When CsNaSe2 (P63/mmc) is calculated with r²SCAN+rVV10, the average volume per atom is 35 Å^3/atom.
We ran r²SCAN+U+rVV10 on Cu2Ti3O8 (C2/m) and found that its average volume per atom is 11 Å^3/atom.
We ran r²SCAN+rVV10 on ZnBe4Te5 (I-4) and found that its average volume per atom is 23 Å^3/atom.
When Fe2Cr4O15 (C2) is calculated with r²SCAN+U+rVV10, the average volume per atom is 13 Å^3/atom.
Experiment gives GaSr3N3 (P63/m) a volume of 19.25 Å³/atom (235 K, diffraction). When hexagonal GaSr3N3 (P63/m) is calculated with r²SCAN+rVV10, the average volume per atom is 19 Å^3/atom.
When monoclinic RbKHfO4 (P21/c) is calculated with r2SCAN, the average volume per atom is 17 Å^3/atom.
When ZrW3Zn (P4/nmm) is calculated with r2SCAN, the average volume per atom is 17 Å^3/atom.
When orthorhombic Sn2CaTe3 (Immm) is calculated with r2SCAN, the average volume per atom is 33 Å^3/atom.